Compound	Space group	Case	experiment	Theory	Result
rhenium tin telluride ReSnTe4	P3m1, No. 156	-	-	rev-vdW-DF2	a 3.972 angstrom; cell length c 12.45 angstrom; ρ 7.960 g/cm^3; mean distance to the closest neighbouring atom 2.840 angstrom
rutile GeO2	P42/mnm	+0.5% biaxial strain in the (001) plane	unstrained GeO2 (P42/mnm): a = 4.396 Å (298 K, X-ray powder diffraction); unstrained GeO2 (α, tetragonal, P42/mnm): density 6.239 g/cm³ (293 K)	DFT-PBEsol	a 4.448 angstrom; cell length c 2.878 angstrom; ρ 6.102 g/cm^3; mean distance to the closest neighbouring atom 1.884 angstrom; min. Ge–1NN distance 1.884 angstrom; longest Ge bond length in the first coordination shell 1.929 angstrom
Cu2CoPtAl4	Cmmm	+2% biaxial strain in the (100) plane	-	DFT-PBEsol	a 5.735 angstrom; length of lattice vector b 12.02 angstrom; cell length c 3.024 angstrom; ρ 7.793 g/cm^3; mean distance to the closest neighbouring atom 2.536 angstrom; min. Pt–1NN distance 2.602 angstrom
MgZn7O8	C2/m	-	-	DFT-PBEsol	a 10.00 angstrom; length of lattice vector b 3.019 angstrom; cell length c 10.45 angstrom; ρ 6.520 g/cm^3; mean distance to the closest neighbouring atom 2.124 angstrom; β (conventional cell) 100.0 degrees
zirconium titanium molybdenum nitride ZrTi2MoN4	R3m, No. 160	-	-	DFT-PBEsol	a 3.049 angstrom; cell length c 29.95 angstrom; ρ 7.001 g/cm^3; mean distance to the closest neighbouring atom 2.137 angstrom; min. N–1NN distance 2.102 angstrom; longest N bond length in the first coordination shell 2.235 angstrom
TaN	P63mc	-	TaN (phase not stated): density 13.7 g/cm³	DFT-r2SCAN	a 3.138 angstrom; cell length c 6.096 angstrom; ρ 12.45 g/cm^3; mean distance to the closest neighbouring atom 1.967 angstrom
intermetallic MoCoCu2	Amm2, No. 38	uniaxial [100] strain of +1%	-	DFT-PBE	a 4.337 angstrom; length of lattice vector b 5.130 angstrom; cell length c 9.119 angstrom; ρ 9.232 g/cm^3; mean distance to the closest neighbouring atom 2.535 angstrom; min. Co–1NN distance 2.565 angstrom
H2TeO3	P1, No. 1	at a pressure of 10 GPa	H2TeO3 (phase not stated) at ambient pressure: density 3.05 g/cm³ (288 to 298 K)	DFT-PBEsol	a 3.912 angstrom; length of lattice vector b 5.012 angstrom; cell length c 5.490 angstrom; ρ 5.702 g/cm^3; mean distance to the closest neighbouring atom 1.250 angstrom; min. H–1NN distance 1.006 angstrom
Pb2Si3C4Ge	P3m1, No. 156	+0.75% biaxial strain parallel to (0001)	-	rev-vdW-DF2	a 3.221 angstrom; cell length c 17.09 angstrom; ρ 6.701 g/cm^3; mean distance to the closest neighbouring atom 2.080 angstrom; min. Si–1NN distance 1.854 angstrom; longest Si bond length in the first coordination shell 1.955 angstrom
K4Cl3Br	R-3m, No. 166	+1% biaxial strain parallel to (0001)	-	DFT-PBEsol	a 4.511 angstrom; cell length c 43.36 angstrom; ρ 2.234 g/cm^3; mean distance to the closest neighbouring atom 3.157 angstrom; min. K–1NN distance 3.144 angstrom; longest K bond length in the first coordination shell 3.248 angstrom
LiMnAs	P4/nmm	+2% uniaxial strain along [110]	unstrained LiMnAs (LiMnP type, P4/nmm): density 4.02 g/cm³ (measured density)	DFT-PBEsol	a 3.714 angstrom; cell length c 6.324 angstrom; ρ 5.210 g/cm^3; mean distance to the closest neighbouring atom 2.482 angstrom; min. Li–1NN distance 2.660 angstrom; longest Li bond length in the first coordination shell 2.844 angstrom
intermetallic TaCo3	R-3m, No. 166	at a pressure of 10 GPa	TaCo3 (α, Cu3Au type, Pm-3m) at ambient pressure: density 12.25 g/cm³ (X-ray density, metastable phase, X-ray diffraction); TaCo3 (R-3m) at ambient pressure: a = 5.186, c = 18.87 Å (diffraction)	DFT-PBEsol	a 5.032 angstrom; cell length c 18.30 angstrom; ρ 13.32 g/cm^3; mean distance to the closest neighbouring atom 2.431 angstrom; min. Co–1NN distance 2.376 angstrom; longest Co bond length in the first coordination shell 2.656 angstrom